Calculations on Zr2Ga3Al3 (I-4m2) (-1.6% biaxial strain in the (001) plane) with PBE yield a DOS near EF (about ±0.2 eV) of 0.233 states/eV per atom. Calculations on GeS (R3m) with PBEsol (remark: doubtful) yield a length of lattice vector c of 9.398 angstrom and a maximum first-shell S–neighbour separation r_max of 2.797 angstrom. Calculations on fluorite-type CoSi₂ with r2SCAN yield a DOS near EF (about ±0.2 eV) of 0.330 states/eV per atom and an average electron speed at the Fermi level of 7.713 10⁵ m/s. With r2SCAN, we obtain for TaVO4 (Pmn21) (on the lattice of TaNbO4) a DOS near EF (about ±0.4 eV) of 0.295 states/eV per atom, a degree of spin polarisation around EF of 76.19 % and a largest atomic spin magnetic moment of 1.460 Bohr magnetons. With SevenNet-l3i5 (machine-learned potential), we obtain for monoclinic Ga₂InBAs₄ (Pm) (+2.4% (001) biaxial strain) a strain energy Es of 7.120 meV atom⁻¹ and a mean in-plane stress (negative in compression) of 2.088 GPa. Calculations on cubic Hf3N4 (I-43d) with GLLB-SC yield a conduction-band effective mass of 0.41 m_0. With EAM (force field), we obtain for rhombohedral Ni₃Au (R3̄m) a lowest optical-branch frequency at the BZ center (negative for an imaginary mode) of 55.09 cm^-1. Calculations on hexagonal YSb₂ (P6/mmm) with vdW-DF2 (remark: doubtful) yield a DOS near EF (about ±0.2 eV) of 0.902 states/eV per atom and an average electron speed at the Fermi level of 5.316 10⁵ m/s. Calculations on hexagonal Mn₅Ge₃ (P6₃/mcm) (in the Mn₅Si₃ lattice) with PBEsol yield a total magnetic moment per atom of 1.5 μB/atom. Experiment gives Mn5Ge3 (P63/mcm) a net moment of 1.62 μB/atom (on a bulk sample). Calculations on RhMnS4 (P21/c) with WC (remark: doubtful: it includes the strain energy of another functional's geometry) yield an E_form of -0.7 eV atom⁻¹. Calculations on W2Se3Te (P3m1) with rev-vdW-DF2 yield a mean atomic volume of 22 A^3/atom. With PBE+D4, we obtain for cubic ordered Al₀.₇₅Ga₀.₂₅P (P4̄3m) (under uniaxial strain of -0.75% in the [001] direction) a calculated band gap Eg of 1.6 eV.